With HSEsol, we obtain for delafossite copper gallium oxide (space group R-3m) a lattice constant a of 2.950 Å and a lattice constant c of 16.987 Å. Experimentally, CuGaO2 (R-3m) has a = 2.977, c = 17.171 Å (delafossite).
Calculations on B1 rubidium fluoride with PBE yield a lattice constant a of 5.744 Å. Measurements on it find a = 5.63 Å (NaCl structure, x-ray diffraction).
With HSE06, we obtain for sodium ferrite (space group Pna21) a lattice constant a of 5.698 Å, a lattice constant b of 7.090 Å and a lattice constant c of 5.396 Å. In the lab, NaFeO2 (Pna21) shows a = 5.672, b = 7.136, c = 5.377 Å (diffraction, on the paper's own axes).
With optB88-vdW, we obtain for C15 TaCo2 (space group Fd-3m) a lattice constant a of 6.710 Å. Experiment gives TaCo2 (Fd-3m) a = 6.72 Å (MgCu2 type (C15)).
With B3LYP, we obtain for Pb2NbO2(SeO3)2Cl (space group P21) (remark: it relaxed far from the starting structure) a lattice constant a of 9.114 Å, a lattice constant b of 5.514 Å, a lattice constant c of 11.018 Å and a cell angle β of 113.46 degrees.
With BEEF-vdW, we obtain for beryllium telluride (space group F-43m) a lattice constant a of 5.688 Å. In the lab, it shows a = 5.59 Å (zincblende).
Calculations on triuranium silicide (space group I4/mcm) with SCAN yield a lattice constant a of 5.890 Å and a lattice constant c of 8.341 Å. Experiment gives it a = 6.029, c = 8.687 Å (D0c type).
Calculations on CsCu2I3 (space group Cmcm) with r2SCAN-L yield a lattice constant a of 10.132 Å, a lattice constant b of 13.393 Å and a lattice constant c of 6.296 Å. In the lab, it shows a = 10.548, b = 13.172, c = 6.097 Å (diffraction, on the paper's own axes).
Calculations on Ba2ZnV2O8 (space group P21/c) with HSEsol yield a lattice constant a of 7.842 Å, a lattice constant b of 16.025 Å, a lattice constant c of 6.106 Å and a cell angle β of 90.41 degrees.
Calculations on Cr5B3 (space group I4/mcm) with MS2 yield a lattice constant a of 5.407 Å and a lattice constant c of 9.848 Å. Experiment gives Cr5B3 (I4/mcm) a = 5.46 Å (Cr5B3 type).
With HSE06, we obtain for CsTa3O6(SeO3)2 (space group P-3m1) a lattice constant a of 5.540 Å and a lattice constant c of 10.873 Å. Experiment gives it a = 5.515, c = 10.571 Å (293 K, diffraction).
With r2SCAN+D3, we obtain for α-calcium silicon nitride a lattice constant a of 5.089 Å, a lattice constant b of 10.138 Å and a lattice constant c of 14.763 Å. In experiments on CaSiN2 (Pbca), a = 5.123, b = 10.207, c = 14.823 Å (150 K, X-ray diffraction, on the paper's own axes).
With vdW-DF-cx, we obtain for strontium (space group Fm-3m) a lattice constant a of 5.931 Å. In the lab, it shows a = 6.087 Å (cubic).
With B3LYP, we obtain for europium(III) tungstate (space group C2/c) a lattice constant a of 7.788 Å, a lattice constant b of 11.671 Å, a lattice constant c of 11.595 Å and a cell angle β of 109.58 degrees.
Calculations on thallium bismuth sulfide (space group R-3m) with SCAN yield a lattice constant a of 4.119 Å and a lattice constant c of 22.110 Å. Experimentally, it has a = 4.15 Å (rhombohedral, hexagonal axes).
Calculations on ottemannite Sn2S3 (space group Pnma) with vdW-DF-cx yield a lattice constant a of 8.748 Å, a lattice constant b of 3.780 Å and a lattice constant c of 13.875 Å. When it is measured, a = 8.864, b = 3.747, c = 14.02 Å (diffraction, on the paper's own axes).